ScInTe2, (10-10) slab, about 11 Å thick (on the ordered crystal's own axes) by MS-B86bl -> electron work function 3.5 eV
YAuSi, (001) slab, about 12 Å thick (on the ordered crystal's own axes), with Gd for the outermost Y by r2SCAN -> electron work function 3.1 eV
CaLaNiCu [Amm2, orthorhombic], (010)-oriented surface, 7.9 Å film by r2SCAN -> electron work function 3.0 eV
tetragonal CeC2 [I4/mmm], (110) surface, 13.1 Å film by MS1 -> electron work function 2.4 eV; vs experimental value: CeC2 (I4/mmm): work function 2.49 eV
Ta4ZnGaC2 [P-6m2, hexagonal], (11-20)-oriented surface, 6.2 Å film by optB88-vdW -> electron work function 4.0 eV
calcium ruthenium trioxide, (001) slab, about 8 Å thick, with Se for the outermost O by HSE06 (remark: doubtful) -> electron work function 4.9 eV
WMo10 [C2/m], (100) surface, 4.8 Å film by r2SCAN+SOC -> electron work function 4.2 eV
Ca2MgPt2 [Immm, orthorhombic], (100)-oriented surface, 6.4 Å film by r2SCAN+rVV10+SOC -> electron work function 3.6 eV
MgSc3Ni2 [P4/mmm, tetragonal], (110)-oriented surface, 6.7 Å film by LDA -> electron work function 3.6 eV
CoNi2Al2, (10-11) slab, about 9 Å thick (on the ordered crystal's own axes), with In for the outermost Al by PBEsol -> electron work function 4.3 eV
PtSn4 [P4/nbm, tetragonal], (101)-oriented surface, 8.5 Å film by PBEsol -> electron work function 4.2 eV; vs experimental value: PtSn4 (orthorhombic PtSn4, Ccce): work function 4.7 eV (film, (010) face, photoemission secondary electron cut-off)
Sr2Ag [I4/mcm, tetragonal], (101)-oriented surface, 15.8 Å film by HSE06 -> electron work function 2.6 eV
CoPdNi3 [R3m], (11-20) surface, 7.6 Å film by r2SCAN -> electron work function 4.4 eV
NiFe [I4_1/amd, tetragonal], (001)-oriented surface, 12.4 Å film by r2SCAN -> electron work function 4.6 eV
Hf3Rh2CuGaAl2 [Amm2, orthorhombic], (010)-oriented surface, 6.2 Å film by r2SCAN -> electron work function 4.2 eV
Ti6CBi2 [I4/mmm], (101) surface, 9.7 Å film by HSE06 -> electron work function 4.0 eV